Calculations on C9H12N2O5 in P21 with r2SCAN+rVV10 yield a volume of 8.6 Å³ per atom.
With r²SCAN, we obtain for Zn5Pd2Sc4 in P2/m a volume of 17.9 Å³ per atom.
With r²SCAN, we obtain for Zn4SiS6 in Cc a volume of 19.7 Å³ per atom.
With r²SCAN, we obtain for LaCrGa5 in P4/mmm a volume of 20.1 Å³ per atom.
With r2SCAN+rVV10, we obtain for C4H12AlN in P21/c a volume of 8.8 Å³ per atom. Measurements on it find a volume of 9.71 Å³/atom (293 K, diffraction).
With r2SCAN+rVV10, we obtain for PuDy3K4S8 in R-3m a volume of 25.7 Å³ per atom.
With r²SCAN, we obtain for In3Ta4Ti2C3 in C2/c a volume of 15.3 Å³ per atom.
With r²SCAN, we obtain for Ni2Sc6N in P21/c a volume of 18.0 Å³ per atom.
With r²SCAN, we obtain for VHfGe in I4/mmm a volume of 16.6 Å³ per atom.
Calculations on C10H8CoN14 in C2/c with r2SCAN+rVV10 yield a volume of 11.2 Å³ per atom.
Calculations on AlWNb6 in Amm2 with r²SCAN yield a volume of 17.4 Å³ per atom.
Calculations on Cu3NiHf2 in P4mm with r²SCAN yield a volume of 14.6 Å³ per atom.
With r2SCAN+rVV10, we obtain for C18H16O5 in Cc a volume of 9.2 Å³ per atom.
With r²SCAN, we obtain for AgSr6Si2 in Immm a volume of 36.1 Å³ per atom.
With r²SCAN, we obtain for dinickel germanide in P-1 a volume of 11.6 Å³ per atom.
Calculations on UTlBr5 in C2/c with r2SCAN+U yield a volume of 39.6 Å³ per atom.
With r2SCAN+rVV10, we obtain for Sr2Sb3 in P21/c a volume of 33.1 Å³ per atom.
Calculations on Ga2Pt9Pd in P4/mmm with r²SCAN yield a volume of 15.0 Å³ per atom.
With r2SCAN+rVV10, we obtain for CaSr2P4 in Fdd2 a volume of 24.6 Å³ per atom.
With r2SCAN+rVV10, we obtain for In2Hg5Se8 in I-4m2 a volume of 28.5 Å³ per atom.
With r2SCAN+U, we obtain for BaV7O9 in P4/mmm a volume of 11.3 Å³ per atom.
With r2SCAN+rVV10, we obtain for Rb5Te3 in I4/m a volume of 41.7 Å³ per atom.
Calculations on Cm4SiS3 in I4/mmm with r²SCAN yield a volume of 23.4 Å³ per atom.
With r²SCAN, we obtain for RuFeYB2 in I-4m2 a volume of 13.0 Å³ per atom.